SrPd6Sb4 (#187) by r2SCAN => bulk modulus 112 GPa
UIr2 (Fd-3m) by r2SCAN => bulk modulus 213 GPa
ScPt2In2 (#59) by r2SCAN => bulk modulus 119 GPa
PbTi2O5 (#59) by r2SCAN+U => bulk modulus 53 GPa
Cu7NiCr8O32 (#2) by r2SCAN+U => bulk modulus 85 GPa
CaLa8Hf15Ir16 (#115) by r2SCAN => bulk modulus 131 GPa
Ba2Nb2O7 (#12) by r2SCAN => bulk modulus 51 GPa
antiperovskite Co3GaN by r2SCAN => bulk modulus 230 GPa
Sn(SeO4)2 (#147) by r2SCAN => bulk modulus 27 GPa
YHf2N3 (#164) by PBEsol => bulk modulus 244 GPa
Ca2Rh12Ge7 (#174) by r2SCAN => bulk modulus 176 GPa
La2Zn2O5 (#15) by r2SCAN => bulk modulus 111 GPa
Ti5Ni2Zn4 (#55) by r2SCAN => bulk modulus 132 GPa
CdGaAsS (R3m) by r2SCAN+rVV10 => bulk modulus 68 GPa
trirutile Cr2MoO6 by r2SCAN => bulk modulus 226 GPa
Ca2Au3As (#69) by r2SCAN => bulk modulus 64 GPa
Rb2BaTa2O7 (#139) by r2SCAN => bulk modulus 97 GPa
Sr2FeUO6 (P21/c) by r2SCAN+U => bulk modulus 119 GPa
Ti6Co7 (R-3m) by r2SCAN => bulk modulus 165 GPa
Zr4GeN2 (#63) by r2SCAN => bulk modulus 182 GPa
Mo2RuB2 (#58) by r2SCAN => bulk modulus 319 GPa
BaDy2MnO5 (#62) by r2SCAN+U => bulk modulus 135 GPa
GdMnO3 (#62) by r2SCAN+U+rVV10 => bulk modulus 172 GPa [measured: bulk modulus = 175 GPa (orthorhombic perovskite, 300 K, synchrotron powder XRD in DAC)]
Nb3Te4 (#176) by r2SCAN => bulk modulus 62 GPa [measured: bulk modulus = 70 GPa (synchrotron powder X-ray diffraction in a diamond anvil cell)]
Co2AlO4 (#74) by r2SCAN => bulk modulus 219 GPa
TlWCl6 (#8) by r2SCAN => bulk modulus 11 GPa
Ba2ZnMoO6 (#166) by r2SCAN+U => bulk modulus 123 GPa
Hg3Cd8MnTe12 (P1) by r2SCAN+rVV10 => bulk modulus 43 GPa
MgGa2GeN4 (#31) by r2SCAN => bulk modulus 180 GPa
ReGe2 (#12) by r2SCAN => bulk modulus 172 GPa
Mg14CdZnO16 (P4/mmm) by r2SCAN => bulk modulus 166 GPa
Pb3GeTe4 (#221) by r2SCAN+rVV10 => bulk modulus 46 GPa